Computed values

Compound  Symmetry  Case  Method  Remark  Result  lab value
Fe-Pt-Ni compound FePtNi₆  #25  -  PET-OMat-S (machine-learned potential)  without LO-TO splitting  highest-frequency Γ mode without LO–TO splitting 269 1/cm  -
ZrNiSn half-Heusler  -  +1% biaxial strain parallel to (001)  LDA  -  theoretical band-gap energy 0.52 eV  unstrained ZrNiSn (half-Heusler, F-43m): band gap = 0.66 eV (single crystal, ARPES)
LaYO3  P-3m1  +3.6% biaxial strain in the (0001) plane  LDA  -  lattice strain perpendicular to the (0001) planes -5.268 %  -
CsAsCl4  Cmmm  -  LDA  -  wavenumber of the lowest-lying optical phonon at the Brillouin zone centre (negative if imaginary) -101.2 1/cm  -
NbMo  Cmmm  -  PW91  -  electronic density of states near the Fermi level (within about 0.2 eV) 0.638 states/eV per atom; average electron speed at the Fermi level 7.563 10⁵ m/s; energy relative to the R-3m phase -328.5 meV/atom  -
scandium gallium nitride Sc₃GaN₄  #6  with the lattice vectors of In₃GaN₄  HSE06  -  theoretical direct gap E_g,dir 3.778 eV  -
wurtzite AlAs  -  +3% biaxial strain parallel to (0001)  CHGNet 0.3.0 (machine-learned potential)  -  volume per atom 24.0 A^3/atom  unstrained AlAs (F-43m): volume = 22.67 Å³/atom (diffraction)
CdZnS2  P3m1  -  PBE  -  elastic modulus C13 39.32 GPa; elastic modulus C33 111.0 GPa; elastic modulus C44 19.44 GPa; Poisson's ratio (Voigt–Reuss–Hill average) 0.331; longitudinal wave speed c_L in a polycrystal 4.526 km s⁻¹; transverse sound velocity v_t of the polycrystalline aggregate 2.277 km s⁻¹  -
LiPd2Sn  Fm-3m  -  BLYP  -  electronic density of states near the Fermi level (within about 0.2 eV) 0.420 states/eV per atom; average electron speed at the Fermi level 8.375 10⁵ m/s; G_H 18.25 GPa; modulus of elasticity (Hill average) 51.05 GPa; elastic modulus C11 93.24 GPa; elastic modulus C12 79.53 GPa  -
chromium tungsten nitride CrWN₂  #187  -1% biaxial strain parallel to (0001)  PET-OMat-S (machine-learned potential)  -  energy relative to the unstrained structure 3.488 meV/atom; mean in-plane stress σ_∥ (positive = tensile) -5.878 GPa  -
Co2Pd  P-3m1  -  PBE  -  theoretical band-gap energy 0.00 eV  -
cesium bismuth fluoride CsBiF₄  #166  sheared by +2.25% between the [0001] and [1-100] axes  LAK  -  energy relative to the unstrained structure 0.659 meV/atom; shear stress 0.466 GPa  -
BaHfNi4Al6  P6/mmm  -2% uniaxial strain along [1-100]  MACE-MPA-0 (machine-learned potential)  -  energy relative to the unstrained structure 2.319 meV/atom; stress along the uniaxial loading direction (positive for tension) -2.496 GPa  -
indium gallium telluride InGaTe₂  #31  -  rSCAN  doubtful: it includes the strain energy of another functional's geometry  heat of formation -0.29 eV atom⁻¹  -
hcp Au  P63/mmc  -  LDA  -  electronic density of states near the Fermi level (within about 0.2 eV) 0.295 states/eV per atom; average electron speed at the Fermi level 12.88 10⁵ m/s  -
aluminum telluride Al₇Te₁₀  #155  -  PET-OMat-S (machine-learned potential)  -  volume per atom 34.1 A^3/atom  -
PbSi₃CGe₃  #160  at a pressure of 6 GPa  GFN1-xTB (tight binding)  -  volume per atom 20.0 A^3/atom  -
Cs2AgBiCl6 double perovskite  Fm-3m  -3.6% biaxial strain in the (111) plane  LDA  -  CBM effective mass 0.37 m_e  -
PtMn  P4/mmm  -  revPBE  -  net magnetization 0.00 Bohr magnetons per atom  -
thorium germanide Th₂Ge  #140  -  WC  -  electronic density of states near the Fermi level (within about 0.2 eV) 0.730 states/eV per atom  -
Cu-Mo compound CuMo₃  #166  with the lattice vectors of CuAl₃  LDA (VWN)  doubtful  electronic density of states near the Fermi level (within about 0.2 eV) 1.230 states/eV per atom; average electron speed at the Fermi level 2.997 10⁵ m/s  -
cadmoselite (CdSe)  -  -  PBEsol  -  m_h* (harmonic average over directions) 0.167 m_e  hole mass = 0.6 m_e
Ag-Ga compound Ag₃Ga₅  #38  -  PET-OMat-S (machine-learned potential)  -  wavenumber of the lowest-lying optical phonon at the Brillouin zone centre (negative if imaginary) 34.25 1/cm  -
AlB₃As₄  #215  -3% biaxial strain parallel to (001)  MACE-MPA-0 (machine-learned potential)  -  volume per atom 15.5 A^3/atom  -
gold bismuth chloride AuBiCl₄  #65  -  PBE+D3(BJ)  -  calculated density 5.275 g cm⁻³; mean NN distance 2.685 Å; unit cell dimension a 8.811 Å; unit cell dimension b 9.737 Å; lattice constant c 4.020 Å; average distance from the Cl site to its first coordination shell 2.696 Å  -
PtPb2  P31m  -  r²SCAN+D3(BJ)  -  electronic density of states near the Fermi level (within about 0.4 eV) 0.498 states/eV per atom  -
tantalum silicide TaSi  #65  -  PBEsol  -  electronic density of states near the Fermi level (within about 0.2 eV) 0.405 states/eV per atom; average electron speed at the Fermi level 8.362 10⁵ m/s; G_H 92.81 GPa; modulus of elasticity (Hill average) 239.9 GPa; Poisson's ratio (Voigt–Reuss–Hill average) 0.293; longitudinal wave speed c_L in a polycrystal 5.300 km s⁻¹  -
Hf3ZrO8  P-42m  +1% biaxial strain in the (001) plane  PBEsol  doubtful  minimum first-shell distance around O 2.055 Å  -
In₄P₂AsSb  #115  at a pressure of 6 GPa  PBEsol  -  wavenumber of the lowest-lying optical phonon at the Brillouin zone centre (negative if imaginary) 26.00 1/cm  -
Au-Ag-In compound Au₅Ag₆In₃  #156  -  SevenNet-0 (machine-learned potential)  -  volume per atom 19.4 A^3/atom  -
tetragonal BaTiO3  P4mm  +1% uniaxial strain along [001], other dimensions held  MACE-MPA-0 (machine-learned potential)  -  wavenumber of the lowest-lying optical phonon at the Brillouin zone centre (negative if imaginary) -146.7 1/cm  -
RuTiCN  #186  -  LAK  doubtful: it includes the strain energy of another functional's geometry  heat of formation -0.36 eV atom⁻¹  -